Computed values

* orthorhombic Sr$_2$ZrSnO$_6$ in Amm2: DFT (PBEsol) energy of formation -2.85 eV/atom
* trigonal InAlN$_2$ in P3m1, under 3 GPa: B3LYP computed smallest direct gap 2.490 eV; vs measured: Al0.5In0.5N (alloy, wurtzite, P63mc): optical gap 2.56 eV (film, sputtered on sapphire, degenerate n-type 10^20-10^21 cm-3, Burstein-Moss shifted)
* monoclinic Pt$_2$Pd$_2$GeSi$_3$ in Pm: r²SCAN+rVV10 (remark: doubtful: it includes the strain energy of another functional's geometry) energy of formation -0.56 eV/atom
* orthorhombic CdSbSnI in Pmmn: RPBE density of states within about 0.2 eV of the Fermi level 0.376 states/eV per atom
* trigonal Ga$_2$TeSe in P$\bar{3}$m1, under uniaxial strain of -1.5% in the [1$\bar{1}$00] direction: DFT-LDA computed band gap 0.24 eV; vs measured: GaTe0.5Se0.5 (alloy, monoclinic, C2/m): band gap 1.8 eV (nanostructure, photoluminescence)
* rhombohedral YBiAl$_2$O$_6$ in R32: DFT (PBE) energy of formation -2.68 eV/atom
* GaAlO3 in R3c, -2% uniaxial strain along [0001]: DFT (PBE) computed smallest direct gap 3.781 eV; vs measured: GaAlO3 (alloy, R-3c): band gap 6.45 eV (film, XPS energy-loss onset)
* cubic ZnCd$_3$O$_4$ in P$\bar{4}$3m, under uniaxial strain of +0.75% in the [001] direction: DFT (PBE) volume 15.8 Å³/atom
* trigonal GaSb$_3$Se$_3$Te$_3$ in P3m1: PBE+D3(BJ) computed smallest direct gap 0.234 eV
* rhombohedral HfC (hafnium monocarbide) in R3m, +2.4% (11$\bar{2}$0) biaxial strain: DFT (PBEsol) computed smallest direct gap 0.383 eV
* trigonal Sc$_8$Se$_3$Te in P3m1: PBE+D3(BJ) volume 22.5 Å³/atom
* trigonal MoReS$_2$Se$_2$ in P3m1: DFT (PBEsol) net moment 0.04 μB/atom
* ScInAl2O6 in P-3m1, -1% uniaxial strain along [11-20]: SevenNet-0 (machine-learned potential) volume 10.9 Å³/atom
* monoclinic Nb$_3$Cr$_2$N$_5$ in C2/m: RPBE net moment 0.54 μB/atom
* monoclinic Ba$_3$Al$_2$ZrO$_8$ in Cm, at the lattice parameters of Ba$_3$Al$_2$TiO$_8$: DFT (PBEsol) mean electron mass 0.79 m_e
* rhombohedral PbHgTe$_2$ in R3m: PBE+D3(BJ) computed band gap 0.26 eV